DFT results

| Crystal | Symmetry | System | Theory | Result | experiment |
|---|---|---|---|---|---|
| TiAl3-type Pd3In | I4/mmm | Re substituting for Pd (site 2 of 2), 1 in 24 | r²SCAN | lattice constant a 4.080 Å; lattice constant c 7.685 Å; mean distance from the doped site to its 12 nearest neighbours 2.801 Å; change in volume per atom 0.101 % | - |
| Nb2VCN2 | Pm | O(C) defect (site 1 of 2), 1 in 4 | r²SCAN | lattice constant a 5.819 Å; lattice constant b 2.808 Å; lattice constant c 7.686 Å; mean distance from the doped site to its 6 nearest neighbours 2.211 Å; change in volume per atom -0.409 % | - |
| SC16 GaAs | Pa-3 | Si substituting for Ga, 1 in 32 | r²SCAN | lattice constant a 6.965 Å; mean distance from the doped site to its 4 nearest neighbours 2.427 Å; change in volume per atom 0.142 % | - |
| In4Al3AsSb6 | Cm | - | PBEsol | lattice constant a 19.33 Å; lattice constant b 4.449 Å; lattice constant c 10.90 Å | - |
| nevskite (bismuth monoselenide) | P-3m1 | - | r²SCAN+D3(BJ) | lattice constant a 4.210 Å; lattice constant c 23.42 Å | a = 5.99 Å (298 K) |
| Mg3Ga | P-6m2 | - | PBEsol | lattice constant a 3.176 Å; lattice constant c 9.555 Å | - |
| VNbCSn | P-3m1 | Zr substituting for V, 1 in 8 | r²SCAN | lattice constant a 3.214 Å; lattice constant c 13.47 Å; mean distance from the doped site to its 3 nearest neighbours 2.251 Å; change in volume per atom 2.177 % | - |
| RhB | P63/mmc | - | r²SCAN | lattice constant a 3.364 Å; lattice constant c 4.131 Å; density 9.328 g/cm³; mean distance to the nearest neighbour 2.133 Å; shortest distance between two atoms 2.065 Å | a = 3.309, c = 4.224 Å (hexagonal) |
| Ta3WRu2 | - | slab model of the (101) surface, about 9 Å thick ({310} on the underlying cubic axes) | PBEsol | lattice constant a 3.175 Å; lattice constant b 9.949 Å; mean distance to the nearest neighbour 2.619 Å; height between the outermost atoms 7.646 Å | - |
| V2MoRu3 | P4/mmm | - | PBEsol | lattice constant a 2.882 Å; lattice constant c 9.818 Å; density 10.21 g/cm³; mean distance to the nearest neighbour 2.557 Å; shortest distance between two atoms 2.496 Å | - |
| FeSeS | P2_1/c | - | r²SCAN | lattice constant a 5.784 Å; lattice constant b 5.581 Å; lattice constant c 5.777 Å | - |
| YCuS2 | Pnma | - | r²SCAN | lattice constant a 13.43 Å; lattice constant b 3.946 Å; lattice constant c 6.249 Å | a = 13.453, b = 3.981, c = 6.291 Å (X-ray diffraction, on the paper's own axes) |